DFT results

compound & symmetry & system & theory & result & lab value \\
\hline
columbium & Im$\bar{3}$m & - & PBE & atomic volume 18 Å³ per atom & volume = 17.98 Å³/atom (diffraction) \\
cooperite (platinous sulfide) & - & on the r2SCAN structure & HSE06 & theoretical bandgap energy 1.7 eV & optical gap = 0.8 eV (298 K) \\
C40 CrSi2 & P6222 & - & r2SCAN & formation enthalpy -0.2 eV/atom & formation enthalpy = -23 kcal/mol (298 K) \\
rock salt baria & - & - & vdW-DF-cx & C33 140 GPa; C44 33.4 GPa; C66 33.4 GPa & C44 = 34.4 GPa (rocksalt) \\
layered perovskite Sr2RuO4 & I4/mmm & - & LDA & net magnetic moment μ 0.0 μ_B/atom & - \\
Sr2PbO4-type dicadmium stannate & - & - & PBE0 & atomic volume 13 Å³ per atom & volume = 12.51 Å³/atom (diffraction) \\
caesium hexafluorohafnate & P$\bar{3}$m1 & - & BLYP & atomic volume 22 Å³ per atom & volume = 19.65 Å³/atom (diffraction) \\
ZnDyCsTe$_{3}$ & Cmcm & - & MS2 & atomic volume 36 Å³ per atom & volume = 35.46 Å³/atom (153 K, diffraction) \\
orthorhombic lanthanum rhodium oxide & - & - & vdW-DF2 & atomic volume 14 Å³ per atom & volume = 12.43 Å³/atom (294 K, diffraction) \\
Sn$_{2}$Rh & I4/mcm & - & revPBE+D3 & lattice constant a 6.391 Å; c-axis length 5.642 Å & a = 6.411, c = 5.654 Å (CuAl2 type) \\
filled skutterudite EuOs4Sb12 & - & - & PBEsol & spin magnetic moment of Eu 6.78 Bohr magnetons; spin magnetic moment of Os 0.07 Bohr magnetons & - \\
KTP-type RTP & - & - & RPBE & C33 120 GPa; C44 44.3 GPa; C66 39.6 GPa & - \\